According to the study of a defect (r2SCAN, against HSE06's band edges), Cu_i in tetragonal strontium hafnate has a defect formation enthalpy at mid-gap EF under the growth conditions most favourable to the defect of 2.91 eV and a formation energy of the interstitial with the Fermi level at midgap, referenced to the pure element of 2.91 eV. At the r2SCAN level, Na_i in cubic zirconium(IV) nitride shows a ΔV_rel(Na_i) of 33.9 Å^3 and a change in total cell magnetisation on addition of one sodium atom of 0.00 μB. According to r2SCAN, tetragonal lead titanium oxide has a formation energy per atom of -2.54 eV atom⁻¹. In the lab, it shows a formation enthalpy of -1191 kJ/mol (single crystal, 298 K, Knudsen effusion mass spectrometry with DSC heat capacities). According to r2SCAN+rVV10, Al3CuAs2Se2 [P-4m2] has an elongation of the Wulff shape of 1 and a sphericity of the equilibrium crystal shape of 0.85. At the r2SCAN, against HSE06's band edges level, Al_i in ZrTiO4 (zirconium titanate) [P21212] shows a depth of the deepest CTL from the closest band edge of 0.67 eV. According to HSE06, SnHgCu2Te3Se [Cm] has a calculated direct gap Eg^dir of 0.35 eV and a calculated band gap including spin-orbit coupling of 0.14 eV. According to r2SCAN, the (111) surface of Sc2GaAs [Cmcm] has a molecular H2 adsorption energy (DFT, r2SCAN) of -0.28 eV. According to r2SCAN, the (001) surface of Ti5GeSi2 [I4/mcm] has a vacuum work function of 4.39 eV.